{"compound": "cubic Ti3NbC4", "space_group": "Pm-3m, No. 221", "method": "GGA-PBE", "remark": "doubtful: it includes the strain energy of another functional's geometry", "energy of formation [eV/atom]": -0.88}
{"compound": "tetragonal Zr2Ni", "space_group": "I4/mcm, No. 140", "system": "at 3 GPa", "method": "GGA-PBEsol", "density of states within about 0.2 eV of the Fermi level [states/eV per atom]": 0.998, "Drude plasma energy (mean over directions) [eV]": 3.581, "Drude plasma energy (in the basal plane) [eV]": 3.687, "Drude plasma energy (along c) [eV]": 3.359, "resistivity times mean free path, ρλ (mean over directions) [10⁻¹⁶ Ω m²]": 11.25, "resistivity times mean free path, ρλ (in the basal plane) [10⁻¹⁶ Ω m²]": 10.69}
{"compound": "cubic vanadium", "space_group": "Im-3m, No. 229", "method": "GGA-PBE", "volume [Å³/atom]": 13.5, "observed": "volume = 13.86 Å³/atom (diffraction)"}
{"compound": "cubic ordered Mo3Si0.5Ge0.5", "space_group": "Pm-3, No. 200", "method": "r²SCAN", "energy of formation [eV/atom]": -0.24}
{"compound": "cassiterite (tin dioxide)", "method": "HSE06@PBE", "calculated smallest direct gap [eV]": 2.751, "observed": "band gap = 3.5 eV (n-type electrode)"}
{"compound": "half-Heusler titanium cobalt antimonide", "space_group": "F-43m, No. 216", "system": "at 8 GPa", "method": "GW (G₀W₀@PBE)", "calculated band gap [eV]": 1.41}
{"compound": "zinc-blende gallium phosphide", "space_group": "F-43m, No. 216", "system": "at 1.5 GPa", "method": "PBE0@PBE", "calculated band gap [eV]": 2.87, "observed": "GaP (zinc blende, F-43m) at ambient pressure: band gap = 2.26 eV (indirect)"}
{"compound": "rhombohedral LiAsH6", "space_group": "R-3, No. 148", "method": "r²SCAN", "energy of formation [eV/atom]": 0.25}